| formula | space group | case | method | remark | cell volume per atom [Å^3/atom] | expt. |
|---|---|---|---|---|---|---|
| NiAuSn | I4/mmm | -1.5% uniaxial strain along [100] | r2SCAN+rVV10 | - | 16.9 | - |
| K2ZrH6 | P-62m | - | r²SCAN | - | 12.9 | - |
| TiS | P-6m2 | - | PET-OMat-S (machine-learned potential) | - | 14.9 | TiS (R-3m): volume 14.86 Å³/atom (diffraction) |
| Ca<sub>4</sub>NPTe | Cmcm | - | r2SCAN+rVV10 | - | 23.9 | - |
| YIrSi<sub>3</sub> | I4mm | - | GGA-PBEsol | - | 16.8 | - |
| Ga<sub>5</sub>P<sub>2</sub>AsSb<sub>2</sub> | R3m | - | r²SCAN | - | 24.1 | - |
| Ga<sub>4</sub>AsSb<sub>3</sub> | R3m | - | HSE06 | - | 27.4 | - |
| PdCd | Pm-3m | - | PET-MAD-S 1.6 (machine-learned potential) | - | 16.8 | PdCd (P4/mmm): volume 16.64 Å³/atom (diffraction) |
| Rh | Fm-3m | - | GGA-PBEsol | - | 13.5 | volume 13.75 Å³/atom (diffraction) |
| D022 VAl<sub>3</sub> | I4/mmm | - | GGA-PBEsol | - | 14.4 | - |
| InGa<sub>3</sub>As<sub>4</sub> | R3m | - | GGA-PBEsol | - | 24.0 | - |
| Mg<sub>2</sub>Zn<sub>3</sub>Te<sub>5</sub> | I-4m2 | - | LDA | - | 29.2 | - |
| KYIn<sub>2</sub>I<sub>5</sub>Cl | P1 | - | HSE06 | - | 45.7 | - |
| MgHgSn2P4 | I-4 | - | HISS+SOC | - | 24.6 | - |
| Zn<sub>4</sub>SSe<sub>3</sub> | P3m1 | -1.5% biaxial strain in the (0001) plane | r2SCAN+SOC | - | 21.5 | - |
| SrCaO<sub>4</sub> | C2 | +1.5% biaxial strain in the (001) plane | r2SCAN-L | - | 14.1 | - |
| In<sub>2</sub>Ga<sub>2</sub>AlAs<sub>2</sub>P<sub>3</sub> | Cm | - | MACE-MPA-0+D3(BJ) (machine-learned potential) | - | 23.4 | - |
| ScAgHfS<sub>4</sub> | Imma | - | PET-OMAD-S (machine-learned potential) | - | 21.1 | - |
| corundum V2O3 | R-3c | -1% biaxial strain in the (10-10) plane | HSE06 | doubtful | 10.0 | unstrained V2O3 (R-3c): volume 9.88 Å³/atom (diffraction) |
| KIrS2 | P3m1 | - | PET-OMat-S (machine-learned potential) | - | 22.3 | - |
| In<sub>4</sub>BAs<sub>4</sub>Sb | R3m | - | GGA-PBEsol | - | 26.1 | - |
| HfTi<sub>2</sub>Au | P4/mmm | - | r²SCAN | - | 18.3 | - |
| Li<sub>3</sub>YSc<sub>2</sub>S<sub>3</sub>Te<sub>3</sub> | P31m | - | PET-OMAD-S (machine-learned potential) | - | 24.1 | - |
| Zr<sub>3</sub>N | P6<sub>3</sub>22 | - | r2SCAN+SOC | - | 18.3 | - |